InB3P2Sb2 [P-4m2] by LAK -> cell volume per atom 19 Å3/atom
NaAgCdPbO4 [I-4] by DFT (PBEsol) -> cell volume per atom 17 Å3/atom
Au2AgNiIn2 intermetallic [C2] by DFT (r2SCAN) -> cell volume per atom 18 Å3/atom
wurtzite cadmium selenide, biaxially strained by +2% in the (10-10) plane by Stillinger-Weber (force field) -> cell volume per atom 28 Å3/atom; vs measured: unstrained CdSe (P63mc): volume = 28.05 Å³/atom (diffraction)
Si2TeS3 [C2] by PET-MAD-S 1.6 (machine-learned potential) -> cell volume per atom 26 Å3/atom
GaAl3BAs5 [R3m] by GFN1-xTB (tight binding) -> cell volume per atom 20 Å3/atom
Sn5Ge4Si [Imm2], at a pressure of 2 GPa by PET-OMat-S (machine-learned potential) -> cell volume per atom 28 Å3/atom
CoO [R3m] by hybrid DFT (HSE06) -> cell volume per atom 12 Å3/atom; vs measured: CoO (Fm-3m): volume = 9.68 Å³/atom (diffraction)